DFT results

Formula	Space group	System	lab value	Theory	Remark	Result
Ba2HfS4	I4/mmm	La_Ba center, 10% La-doped	-	PBE	doubtful	net spin moment of the cell 0.084 μB; largest spin moment on one atom 0.009 μB
Lu2Pd2In	P4/mbm	(100) surface, 11.3 Å film	-	SCAN	doubtful: it includes the strain energy of another functional's geometry	surface energy 1.43 J/m²
ZrSi2	Cmcm	(001) surface, 5.5 Å film	-	PBEsol	-	surface energy 1.85 J/m²
B4RuZn	Pmm2	(1 1 0) face, 4.9 Å thick film	-	PBE	-	surface energy 0.69 J/m²
BaGa4Sn	P3m1	(11-20) face, 4.8 Å thick film	-	r²SCAN	-	work function 3.64 eV
MgAl2H8	P-3m1	sheet, 2 layers	-	PBE+D3(BJ)	-	electron affinity 3.18 eV
gray As	R-3m	2D form, 1L nanosheet	bulk As (grey amorphous): band gap 1.2 eV (300 K)	HSE06	-	calculated band gap 2.23 eV
TiMo3N2	Imm2	(010) surface, 4.2 Å film	-	r²SCAN	-	calculated band gap 0.00 eV
N2NbV	P-6m2	(11-20) face, 4.3 Å thick film	-	PBEsol	-	surface energy 2.74 J/m²
Ge4InLa4Sn	P4/m	neutral V_La center, 30-site supercell	-	PBE	-	density of states within about 0.4 eV of the Fermi level 0.507 states/eV per atom
BN	P-6m2	neutral Li_i center, supercell size: 48 atoms, chemical potential limit: B-rich	-	PET-OMat-S (machine-learned potential)	doubtful: it includes the strain energy of another functional's geometry	formation energy 0.45 eV
Co2PdPt	Pmmm	(1 1 0) face, 8.7 Å thick film	-	RPBE	-	net magnetic moment 1.16 μB per atom
WSiC2	P3m1	(11-20) surface, 7.7 Å film	-	r²SCAN	-	work function 4.61 eV
CdMnTe3Zn	Imm2	(0 1 0) face, 4.4 Å thick film	-	PBEsol	-	surface energy 0.30 J/m²
AsF6Na	R-3	Li_Na center, 1 of 4 replaced	-	PBEsol	-	calculated widest gap near the Fermi level 4.996 eV; calculated gap between filled and empty levels 4.996 eV
zinc-blende GaP	-	neutral V_Ga center, 32-site supercell	-	PBEsol	-	mean outward shift of the defect site's first shell of neighbours -0.153 Å; largest shift of a host atom 0.153 Å
MnW3	Fm-3m	-	-	PBEsol	-	density 17.33 g/cm³; mean distance to the nearest neighbour 2.662 Å; lattice constant a 6.148 Å; mean distance from W to its 8 nearest neighbours 2.662 Å; mean distance from Mn to its 8 nearest neighbours 2.662 Å
CuPt-ordered As2GaIn	R3m	(11-20) face, 8.3 Å thick film	-	PBE	doubtful: it includes the strain energy of another functional's geometry	surface energy 0.46 J/m²
orthorhombic GaLiS2	-	(1 1 0) face, 10.1 Å thick film	-	HSE06@PBE	-	electron affinity 3.00 eV
GeS2	Fdd2	-	density 3.01 g/cm³ (orthorhombic), a = 11.66, b = 22.34, c = 6.86 Å (diffraction, on the paper's own axes)	PBEsol	-	density 2.752 g/cm³; mean distance to the nearest neighbour 2.229 Å; lattice constant a 10.99 Å; lattice constant b 22.55 Å; lattice constant c 7.994 Å; mean distance from S to its 2 nearest neighbours 2.231 Å
GaInS2	P63mc	2D form, 3-layer stack	-	r²SCAN+D3(BJ)	doubtful	electron affinity 5.19 eV
wurtzite GaN	-	(10-10) face, 11.0 Å thick film	-	vdW-DF-cx	doubtful: it includes the strain energy of another functional's geometry	surface energy 1.99 J/m²
CTi2	Fd-3m	neutral H_i center, 24-site supercell	-	PBEsol	-	largest shift of a host atom 0.016 Å
Ge3Mg2O8	C2/m	(1 0 0) face, 14.6 Å thick film	-	r²SCAN	-	electron affinity 1.68 eV
InLaO3	R-3c	-	-	PBE+D3	doubtful: it includes the strain energy of another functional's geometry	formation energy -2.48 eV per atom
As4Be3La2	P-6m2	-	-	MACE-MPA-0 (machine-learned potential)	-	elastic constant C44 22.95 GPa
Ge3N4	I-43d	neutral V_N center, 28-site supercell	-	PBEsol	-	mean outward shift of the defect site's first shell of neighbours -0.100 Å; largest shift of a host atom 0.127 Å
C3Ge2Si4Sn	Cm	-	-	PBE	-	formation energy 0.24 eV per atom
CoIn2Na3O6	C2/m	-	-	PET-OMat-S (machine-learned potential)	-	bulk modulus 90 GPa
LaAu2	-	(110) film, about 8 Å thick	-	PBEsol	-	work function 3.48 eV
cubic BaO3Ti	Pm-3m	-	volume 12.87 Å³/atom (diffraction)	PBEsol	-	volume 12.6 Å³ per atom
MoS4Ti	P-6m2	I_S center (next to 3 Mo), 1 of 16 replaced	-	LDA	doubtful: it includes the strain energy of another functional's geometry	substitution energy 0.97 eV